Simulation summary

CaAu2Si2 (I4/mmm) / r2SCAN / net magnetic moment μ: 0.00 μB/atom
Li3MgNiO2F3 (I4mm) / a learned potential, at 300 K with vibrations, on a structure that the potential relaxed and DFT didn't / mean atomic volume at room temperature from a machine-learned force field with lattice vibrations: 8.72 Å³/atom
Nb3MoC4 (Cmmm) / r2SCAN / rigidity modulus: 211 GPa / tensile modulus: 519 GPa
α-stannous selenide (Pnma) / HSE06 / theoretical band gap E_g: 1.04 eV; vs lab value: band gap 0.89 eV (orthorhombic (GeS-type, Pnma), single crystal, 300 K, optical absorption)
TlAgAl2Si2O8 (R3) / r2SCAN / bulk modulus B_0: 43 GPa
zircon-type holmium vanadate / HSE06 (remark: 4f levels left out) / theoretical minimum direct band gap: 4.48 eV / theoretical SOC-corrected band gap: 4.48 eV; vs lab value: band gap 3.79 eV (optical absorption)
Ga4AsN5 (Pm), no spin / r2SCAN+rVV10 / volumetric mass density: 5.79 g/cm³ / cohesive energy per atom: 4.39 eV/atom
WAl3 (P63/mmc) / r2SCAN, harmonic / min. optical phonon freq. at Γ (DFT-r2SCAN, neg. if imag.): -155 cm-1 / maximum Γ-point phonon frequency ω_max (r²SCAN, no non-analytic term correction): 388 cm-1 / lowest r2SCAN phonon frequency at zone-boundary points q = G/2 (negative if imaginary): -81 cm-1 / most negative vibrational frequency with the r2SCAN meta-GGA (0 if all frequencies are real): -155 cm-1 / phonon cutoff frequency from r2SCAN: 388 cm-1